First-principles data

GGA-PBE gives ilmenite-type manganese metagermanate ((0001) biaxial strain, ε = +2.4%) a largest local magnetic moment (spin contribution) of 4.778 μB. As measured, unstrained MnGeO3 (R-3) has an ordered moment of 4.6 μB (for Mn, 4.2 K, time-of-flight neutron powder diffraction). PBE+U predicts that FeLi₂RbO₃ (space group Cmcm) has a largest local magnetic moment (spin contribution) of 4.100 μB. r²SCAN gives V₃NiLi₂O₁₀ (space group Pm) a largest local magnetic moment (spin contribution) of 1.860 μB. GGA-PBEsol predicts that PrOCl (space group P4/nmm) has a largest local magnetic moment (spin contribution) of 1.903 μB. HSE predicts that MgCr4Se8 (space group R3m) (on the lattice of MgCr4S8) has a largest local magnetic moment (spin contribution) of 3.123 μB. GGA-PBEsol gives CoNiTi2O6 (space group R3) (+3.6% uniaxial strain along [0001]) (remark: not the ground state) a largest local magnetic moment (spin contribution) of 2.395 μB, an E(ε) − E(0) of 7.777 meV per atom and a uniaxial stress (tension positive) of 7.112 GPa. PBE+U gives CoCdAs₂O₇ (space group C2/c) a largest local magnetic moment (spin contribution) of 2.720 μB. PBEsol+U predicts that ScFeLa₂O₆ (space group P4/mmm) (remark: doubtful) has a largest local magnetic moment (spin contribution) of 2.007 μB. GGA-PBE predicts that FeRu₄Hf₉ (space group P6₃/mmc) has a largest local magnetic moment (spin contribution) of 0.000 μB. GGA-PBE gives Gd3CSb (space group Pm-3m) (+4.5% shear strain between [110] and [001]) a largest local magnetic moment (spin contribution) of 6.836 μB, an E(ε) − E(0) of 6.310 meV per atom and a shear component of the stress tensor of 1.851 GPa. r²SCAN predicts that VCuNa₂F₆ (space group P2₁/c) has a largest local magnetic moment (spin contribution) of 1.870 μB. r²SCAN gives VCrKO₄ (space group Pmmn) a largest local magnetic moment (spin contribution) of 2.850 μB. HSE gives Fe₂Sr₂O₅ (space group P4/mmm) a largest local magnetic moment (spin contribution) of 4.171 μB. Experiment gives Fe2Sr2O5 (Pnma) an ordered moment of 4.5 μB (for Fe, 77 K). r²SCAN predicts that VWSe₄ (space group P-6m2) (in the unit cell of WMoSe₄) has a largest local magnetic moment (spin contribution) of 1.075 μB. r²SCAN predicts that Mn₃K₂Cs₂O₅ (space group P-1) has a largest local magnetic moment (spin contribution) of 4.390 μB. GGA-PBE predicts that ZrCr6Ga2Al4 (space group Immm) has a largest local magnetic moment (spin contribution) of 0.060 μB. GGA-PBEsol predicts that VHf₃O₈ (space group P-4m2) has a largest local magnetic moment (spin contribution) of 1.044 μB. LDA predicts that Sn₆Mn₆Zr (space group P6/mmm) has a largest local magnetic moment (spin contribution) of 2.492 μB. Experimentally, it has an ordered moment of 2.11 μB (for Mn, at 2 K, by neutron diffraction). r²SCAN predicts that NiCsSO₄ (space group Pnma) has a largest local magnetic moment (spin contribution) of 1.000 μB. AM05 predicts that NiCoO₂ (space group P2/m) ((100) biaxial strain, ε = +2.4%) has a largest local magnetic moment (spin contribution) of 2.372 μB. TPSS predicts that ZnCoCs₆Cl₁₀ (space group I-42m) has a largest local magnetic moment (spin contribution) of 2.398 μB. PBE+U gives Co₉Cr₃O₁₆ (space group C222) a largest local magnetic moment (spin contribution) of 3.000 μB. r²SCAN+rVV10 gives Mn4SeTe3 (space group P4mm) a largest local magnetic moment (spin contribution) of 4.018 μB. GGA-PBE gives H₂PbFe₂As₂O₁₀ (space group C2/m) (FM ordering) a largest local magnetic moment (spin contribution) of 3.803 μB. optB86b-vdW predicts that Cr₂ZrN₃ (space group P-3m1) (in the unit cell of ZrTi₂N₃) has a largest local magnetic moment (spin contribution) of 2.517 μB. GGA-PBE gives CoRuCr₆N₂ (space group P4/mmm) (remark: doubtful) a largest local magnetic moment (spin contribution) of 0.925 μB. GGA-PBEsol gives V₂SrBaO₆ (space group P-6m2) a largest local magnetic moment (spin contribution) of 0.217 μB. r²SCAN gives CrRbOF₃ (space group Pbam) a largest local magnetic moment (spin contribution) of 2.090 μB. r²SCAN gives Al₂Cr₂BaO₇ (space group Cmcm) a largest local magnetic moment (spin contribution) of 2.890 μB. WC gives Gd2O3 (space group P-3m1) (on the lattice of La2O3) a largest local magnetic moment (spin contribution) of 6.912 μB. GGA-PBEsol predicts that CrN (chromium nitride) (space group I4/mmm) (ε_[001] = +1%, uniaxial) has a largest local magnetic moment (spin contribution) of 2.157 μB, an E(ε) − E(0) of 1.462 meV per atom and a uniaxial stress (tension positive) of 5.791 GPa. In the lab, unstrained CrN (orthorhombic, Pnma) shows an ordered moment of 2.4 μB (for Cr). GGA-PBE predicts that SnGaNi₃ (space group R-3m) has a largest local magnetic moment (spin contribution) of 0.000 μB.